Calculated properties

Te-site As (As_{Te}) (site 2 of 4) in a sheet of Bi1 Sb1 Se1 Te2 (1 in every 8 substituted) was studied in PBE+D3(BJ), where its largest atomic spin magnetic moment equals 0.212 μB.
Within PBE0@PBE, a (100)-oriented ordered Ga0.4Al0.6As surface (Imm2) (8.1 Å thick) (remark: doubtful: the k-points may have missed a band edge, or a crossing of bands) is found to have a calculated E_gap of 2.4 eV.
Within PBEsol, Al2 As3 In2 Sb1 (R3m) is found to have a calculated HOMO-LUMO gap of 0.137 eV.
A neutral vacant As site (Va_{As}) (site 2 of 5) in Al4 As5 In2 N1 (P3m1) (36-atom host supercell, chemical potentials taken from the elemental phases) was studied in PET-OMat-S (machine-learned potential), where its E_form equals 3.4 eV.
The (010) surface of Pb2ZrTiO6 (Amm2) (4.0 Å film) was studied in LDA, where its VBM depth below vacuum equals 5.0 eV.
Within PET-MAD-S 1.6 (machine-learned potential), B1 In2 N3 (Cmc21) is found to have a Voigt–Reuss–Hill shear modulus of 97.86 GPa, an isotropic Young's modulus in the Voigt–Reuss–Hill (VRH) scheme of 253.0 GPa, a highest Γ-point phonon frequency of the simulation cell of 863.4 cm⁻¹, a mixing enthalpy with respect to P63mc InN and P63mc BN of 235.8 meV per atom, a VRH Poisson's ratio of 0.292 and a polycrystalline longitudinal sound velocity of 6.950 km/s.
Within PBEsol, Sn-site Bi (Bi_{Sn}) in Br1 In1 O3 Sn1 (Pmmm) (1 in every 4 substituted) is found to have a substitution energy E_sub of 1.3 eV.
Ge substituting for Tl in LiCa2Tl (Fm-3m) (1 in 8) was studied in r2SCAN, where its DOS near E_F (about ±0.4 eV) equals 0.412 states/eV per atom.
A sheet of BP (boron phosphide) (P63/mmc) (layer count 3) was studied in HSE06, where its calculated minimum direct energy gap equals 0.529 eV. When BP (F-43m) is measured, the smallest direct gap is 4.25 eV (film, photo- and electroreflectance).
a (100)-oriented Mo1 Ta1 W1 surface (I4mm) (4.8 Å thick) was studied in r2SCAN+rVV10, where its DOS near E_F (about ±0.2 eV) equals 1.094 states/eV per atom.
Within HSE06, trirutile iron tellurate (remark: not the ground state) is found to have a largest atomic spin magnetic moment of 2.603 μB. In experiments on it, the ordered moment is 4.19 μB (powder, for Fe, 4.2 K, neutron diffraction).
a (11-20)-oriented Cd1 Se1 Te1 Zn1 surface (R3m) (6.3 Å thick) was studied in Stillinger-Weber (force field), where its surface formation energy equals 0.6 J m⁻².
Within AM05, ordered Sn0.25Si0.75 (C2/m) is found to have a calculated minimum direct energy gap of 0.326 eV.
a (111)-oriented Pt3 V1 surface (Pm-3m) (11.3 Å thick) was studied in PBE, where its DOS near E_F (about ±0.2 eV) equals 1.126 states/eV per atom, its spin polarisation in the vicinity of the Fermi level equals 60.64 % and its largest atomic spin magnetic moment equals 1.374 μB.
WCrAl10 (P312) was studied in r2SCAN, where its DOS near E_F (about ±0.4 eV) equals 0.223 states/eV per atom.
Within PBEsol, a (10-10)-oriented Al2 Cu1 surface (P-3m1) (12.3 Å thick) is found to have a calculated E_gap of 0.0 eV. Experimentally, bulk Al2 Cu1 (Al2 Cu1 type, I4/mcm) has a band gap of 0 eV (a metal, no gap).
Fe2S3 (ferric sulfide) (R-3c) was studied in PBE, where its lattice parameter a equals 5.852 Å, its lattice parameter c equals 14.05 Å, its mass density equals 4.972 g cm⁻³, its mean nearest-neighbour (NN) spacing equals 2.257 Å and its min. internuclear distance equals 2.257 Å. Experiment gives Fe2S3 (phase not stated) a density of 4.3 g/cm³ (293 K).
The (001) surface of HfZrO4 (P21/m) (14.3 Å film) was studied in HSE06@PBE (remark: doubtful: the cells may differ in a second way, such as a distortion that only some of them made, so their differences needn't come from the stated change), where its calculated E_gap equals 5.5 eV.
Within LDA, Pb substituting for Ga in InGaTe2 (P-6m2) (1 in 8) (remark: doubtful: it includes the strain energy of another functional's geometry) is found to have a substitution energy E_sub of 1.0 eV.
Within RPBE, a (11-20)-oriented hexagonal antiperovskite Ba3NSb surface (P63/mmc) (15.2 Å thick) is found to have a calculated E_gap of 0.8 eV.
LiPd6Cd (P4/mmm) was studied in PBEsol, where its volume equals 15 Å³/atom.
A neutral vacant Ga site (Va_{Ga}) in Al1 Ga1 In1 N3 (P3m1) (-1.5% biaxial strain in the (0001) plane of the ordered structure, 24-atom supercell, referenced to the pure elements) was studied in PET-OMat-S+D3(BJ) (machine-learned potential), where its E_form equals 7.0 eV.
TiTa (Cmmm) was studied in PBEsol, where its ΔE_f equals 0.1 eV atom⁻¹.
Ga1 In2 Sb3 (P3m1) was studied in r2SCAN, where its lattice parameter a equals 4.537 Å and its lattice parameter c equals 11.14 Å.